compound  symmetry  case  method  remark  V/N [Å³/atom]  measured
LaLuO6ScY  R3  -  r2SCAN  -  15.9  -
O4TaV  P2_1/c  -  RPBE  -  11.5  -
boron subphosphide  R-3m  uniaxial strain ε = +0.5% along [0001]  PBE  -  8.8  -
BiInSe  P3m1  -  PBEsol  -  27.2  -
MgNi4S6  R-3  uniaxial strain ε = -1.5% along [0001]  r2SCAN  -  14.6  -
hcp copper  P6_3/mmc  pressure: 6 GPa  PBE  -  11.5  Cu (Fm-3m) at ambient pressure: volume 11.81 Å³/atom (diffraction)
LiPtInPb  F-43m  -  PBEsol  -  18.8  -
AlAs5Ga6P2  Cm  -  PBE  -  22.8  -
ScZnAlO4  R3m  -2% biaxial strain in the (0001) plane  rigid-ion Morse (force field)  -  10.4  -
C3GeSnV3  Pmm2  -  PBEsol  -  14.3  -
YSc2N3  C2/m  +1% biaxial strain in the (100) plane  PBE  -  12.8  -
GeSi13  R3m  uniaxial strain ε = -3% along [1-100]  MACE-MPA-0 (machine-learned potential)  -  20.3  -
cotunnite (lead(II) chloride)  -  (010) biaxial strain, ε = +2.25%  PET-MAD-S 1.6 (machine-learned potential)  -  27.5  unstrained PbCl2 (Pnma): volume 25.91 Å³/atom (diffraction)
SiGe  Imm2  -1.5% biaxial strain in the (001) plane  Tersoff (force field)  -  22.2  -
Sn  Pm-3m  -  PBE  -  29.3  Sn (I41/amd): volume 27.05 Å³/atom (diffraction)
MgHfN2  I-42d  -  MACE-MPA-0 (machine-learned potential)  -  14.3  -
PbTe2Zn  P-4m2  -  PBE+D3  -  37.0  -
CoNiPt6Si8  Cm  -  PBE  -  14.6  -
FeKSe2  C2/c  -  MACE-MPA-0 (machine-learned potential)  doubtful: it relaxed to a cell whose proportions differ from the given one's by over 8%  27.0  -
Cd2Pb2SnTe5  R3m  -  PBEsol  -  30.2  -
N2OSiTi  P2_1  -  PET-OMat-S (machine-learned potential)  -  14.2  -
TiSn3Se8  P-3m1  -  PBE+D3(BJ)  -  24.4  -
6H-silicon carbide  P6_3mc  input structure in space group P63mc  PET-MAD-S 1.6 (machine-learned potential)  -  10.4  volume 10.36 Å³/atom (6-layer polytype, diffraction)
CdHgSe2  P4/mmm  started as Amm2  r2SCAN  -  23.4  -